Formula & Symmetry & measured & Functional & Remark & Result \\
\hline
FeNF3 & I4_1md & - & r2SCAN+U & - & largest atomic moment 4.09 μB; magnetisation 0.00 T; lead of parallel spins over the best other order -85.1 meV per magnetic atom \\
YFe3Co2 & Cccm & - & r²SCAN & - & largest atomic moment 2.80 μB; magnetisation 1.43 T; size of the spin polarisation at Fermi level 58 %; lead of parallel spins over the best other order 158 meV per magnetic atom \\
GdPdGa2 & Cmcm & - & r²SCAN & - & largest atomic moment 7.11 μB; magnetisation 1.15 T; size of the spin polarisation at Fermi level 30 %; lead of parallel spins over the best other order 3 meV per magnetic atom \\
K2CrS2 & Immm & - & r²SCAN & - & largest atomic moment 3.36 μB; magnetisation 0.00 T; lead of parallel spins over the best other order -4 meV per magnetic atom \\
CrVO3 & R3c & - & r2SCAN+rVV10 & - & largest atomic moment 2.29 μB \\
Na3Cu2V3F22 & P-1 & - & r2SCAN+U+rVV10 & - & largest atomic moment 0.79 μB; magnetisation 0.00 T \\
Ti2AgC & P6_3/mmc & - & r²SCAN & - & largest atomic moment 0.11 μB; magnetisation 0.11 T; size of the spin polarisation at Fermi level 32 %; lead of parallel spins over the best other order 6 meV per magnetic atom \\
Sr2MnO3(OH) & P21 & - & r2SCAN+U & the magnetic order is undecided & largest atomic moment 3.29 μB; magnetisation 0.47 T; size of the spin polarisation at Fermi level 100 %; lead of parallel spins over the best other order 0.0 meV per magnetic atom \\
RbKMnFe4O9 & Cmcm & - & r2SCAN+U & - & largest atomic moment 3.97 μB; magnetisation 0.00 T; lead of parallel spins over the best other order -182 meV per magnetic atom \\
Fe2NiBe3 & R-3m & - & r²SCAN & - & largest atomic moment 2.67 μB; magnetisation 1.04 T; size of the spin polarisation at Fermi level 51 %; lead of parallel spins over the best other order 36 meV per magnetic atom \\
AgWF8 & P21 & - & r2SCAN+U & - & largest atomic moment 0.46 μB; magnetisation 0.00 T; lead of parallel spins over the best other order -67 meV per magnetic atom \\
CsMnF4 & P4/mmm & CsMnF4 (P4/n): ordered moment 4 μB (for Mn, 2.2 K, neutron powder diffraction) & r2SCAN+U & - & largest atomic moment 3.26 μB; magnetisation 0.00 T; lead of parallel spins over the best other order -6 meV per magnetic atom \\
V2FeOs & Fm-3m & - & r²SCAN & - & largest atomic moment 2.33 μB; magnetisation 0.00 T; size of the spin polarisation at Fermi level 0.0 %; lead of parallel spins over the best other order -10.4 meV per magnetic atom \\
ordered FeSe0.5S0.5 & P4mm & - & r2SCAN+rVV10 & - & largest atomic moment 2.96 μB; magnetisation 0.00 T; lead of parallel spins over the best other order -358 meV per magnetic atom \\
Co2VO6 & P4_2/mnm & - & r²SCAN & - & largest atomic moment 0.32 μB; magnetisation 0.15 T; size of the spin polarisation at Fermi level 100 %; lead of parallel spins over the best other order 22 meV per magnetic atom \\
Rb2HgPdF6 & Fm-3m & - & r²SCAN & - & largest atomic moment 1.32 μB; magnetisation 0.00 T; lead of parallel spins over the best other order -64 meV per magnetic atom \\
TiNbVAl & F-43m & - & r²SCAN & - & largest atomic moment 2.10 μB; magnetisation 0.18 T; size of the spin polarisation at Fermi level 99 % \\
He2FeSiF6 & I4/mmm & - & r2SCAN+U & - & largest atomic moment 3.49 μB; magnetisation 0.00 T; lead of parallel spins over the best other order -2 meV per magnetic atom \\
CsReBr2Cl2 & C2/c & - & r2SCAN+rVV10 & - & largest atomic moment 2.33 μB; magnetisation 0.00 T; lead of parallel spins over the best other order -96.5 meV per magnetic atom \\
double perovskite Sr2InOsO6 & - & ordered moment 1.77 μB (powder, for Os, neutron diffraction) & r²SCAN & - & largest atomic moment 1.38 μB; magnetisation 0.00 T; lead of parallel spins over the best other order -16 meV per magnetic atom \\
Ta2S3 & Pm & - & r2SCAN+rVV10 & the magnetic order is undecided & largest atomic moment 0.11 μB; magnetisation 0.01 T; size of the spin polarisation at Fermi level 26 %; lead of parallel spins over the best other order 2 meV per magnetic atom \\
KVCl3 & P-1 & - & r2SCAN+U & - & largest atomic moment 2.45 μB; magnetisation 0.00 T; lead of parallel spins over the best other order -98 meV per magnetic atom \\
FeCrBr4 & P2_12_12 & - & r2SCAN+U+rVV10 & - & largest atomic moment 3.60 μB; magnetisation 0.00 T; lead of parallel spins over the best other order -23.7 meV per magnetic atom \\
GdPdAs & R3m & - & r²SCAN & the magnetic order is undecided & largest atomic moment 7.04 μB; magnetisation 0.43 T; size of the spin polarisation at Fermi level 70 %; lead of parallel spins over the best other order -3 meV per magnetic atom \\
Mn2O(PO4) & C2/c & - & r2SCAN+U & - & largest atomic moment 4.22 μB; magnetisation 0.00 T; lead of parallel spins over the best other order -32 meV per magnetic atom \\
Fe4Ni2B3 & I4/mcm & - & r²SCAN & - & largest atomic moment 2.40 μB; magnetisation 1.45 T; size of the spin polarisation at Fermi level 55 %; lead of parallel spins over the best other order 24.1 meV per magnetic atom \\
BaCo4S4 & Cmmm & - & r²SCAN & the magnetic order is undecided & largest atomic moment 2.19 μB; magnetisation 0.00 T; size of the spin polarisation at Fermi level 0.0 %; lead of parallel spins over the best other order -3 meV per magnetic atom \\
LuNi5 & P6/mmm & - & r²SCAN & - & largest atomic moment 0.52 μB; magnetisation 0.29 T; size of the spin polarisation at Fermi level 52 %; lead of parallel spins over the best other order 28 meV per magnetic atom \\
Na2CoCl4 & Pnma & - & r2SCAN+rVV10 & the magnetic order is undecided & largest atomic moment 2.50 μB; magnetisation 0.00 T; lead of parallel spins over the best other order 0.0 meV per magnetic atom \\
NiTcO3 & R32 & - & r2SCAN+rVV10 & - & largest atomic moment 1.59 μB; magnetisation 0.00 T; lead of parallel spins over the best other order -175 meV per magnetic atom \\
NaCrVF6 & Pc & - & r²SCAN & - & largest atomic moment 2.48 μB; magnetisation 0.00 T; lead of parallel spins over the best other order -7 meV per magnetic atom \\
KCr(C2O4)2·2H2O & C2/m & - & r2SCAN+U & the magnetic order is undecided & largest atomic moment 2.43 μB; magnetisation 0.15 T; lead of parallel spins over the best other order 0.0 meV per magnetic atom \\